{"compound": "Ba5Te3SSe", "space_group": "Cm", "method": "DFT-PBEsol", "remark": "without LO-TO splitting", "ω_max(Γ) [cm^-1]": 165}
{"compound": "trigonal Ba3Hf2PbO9", "space_group": "P-3m1", "method": "PBEsol0", "remark": "without LO-TO splitting", "ω_max(Γ) [cm^-1]": 818}
{"compound": "SiSn", "space_group": "P63mc", "system": "at 1 GPa", "method": "DFT-PBEsol", "remark": "without LO-TO splitting", "ω_max(Γ) [cm^-1]": 349}
{"compound": "Na6S2Se", "space_group": "I4/mmm", "method": "PET-OMat-S (machine-learned potential)", "remark": "without LO-TO splitting", "ω_max(Γ) [cm^-1]": 248}
{"compound": "orthorhombic TiW3", "space_group": "Immm", "system": "fixed TiCr3 cell", "method": "DFT-PBEsol", "remark": "without LO-TO splitting", "ω_max(Γ) [cm^-1]": 431}
{"compound": "monoclinic Lu2Ti2O7", "space_group": "C2/m", "system": "uniaxial strain ε = +3% along [001]", "method": "DFT-HSE06", "remark": "without LO-TO splitting", "ω_max(Γ) [cm^-1]": 858}
{"compound": "beta-InSe", "system": "uniaxial strain ε = -1% along [1-100]", "observed": "unstrained InSe (P63/mmc): highest zone-centre phonon = 227 cm⁻¹ (micro-Raman at room temperature)", "method": "PET-OMat-S+D3(BJ) (machine-learned potential)", "remark": "without LO-TO splitting", "ω_max(Γ) [cm^-1]": 223}
{"compound": "orthorhombic SrHfO3", "space_group": "Cmcm", "system": "-1.5% biaxial strain parallel to (001)", "method": "DFT-PBEsol", "remark": "without LO-TO splitting", "ω_max(Γ) [cm^-1]": 733}
{"compound": "CrFeCoSn", "space_group": "F-43m", "method": "PET-OMat-S (machine-learned potential)", "remark": "without LO-TO splitting", "ω_max(Γ) [cm^-1]": 238}
{"compound": "tetragonal Sc2CuAg", "space_group": "P4/mmm", "method": "DFT-PBEsol", "remark": "without LO-TO splitting", "ω_max(Γ) [cm^-1]": 232}
{"compound": "rhombohedral GePb3C3Sn", "space_group": "R3m", "method": "DFT-HSE06", "remark": "without LO-TO splitting", "ω_max(Γ) [cm^-1]": 645}
{"compound": "orthorhombic Si3C", "space_group": "Imm2", "method": "PET-OMat-S (machine-learned potential)", "remark": "without LO-TO splitting", "ω_max(Γ) [cm^-1]": 645}
{"compound": "orthorhombic SrLaAgSSe2", "space_group": "Cmcm", "method": "DFT-r2SCAN", "remark": "without LO-TO splitting", "ω_max(Γ) [cm^-1]": 242}
{"compound": "monoclinic Cd2Sn2NAs3", "space_group": "C2", "method": "DFT-PBEsol", "remark": "without LO-TO splitting", "ω_max(Γ) [cm^-1]": 527}
{"compound": "PdPbF6", "space_group": "R-3", "system": "+2% biaxial strain in the (0001) plane", "method": "PET-MAD-S 1.6+D3(BJ) (machine-learned potential)", "remark": "without LO-TO splitting", "ω_max(Γ) [cm^-1]": 556}
{"compound": "tetragonal SnSe3", "space_group": "P4/mmm", "method": "DFT-HSE06", "remark": "without LO-TO splitting", "ω_max(Γ) [cm^-1]": 175}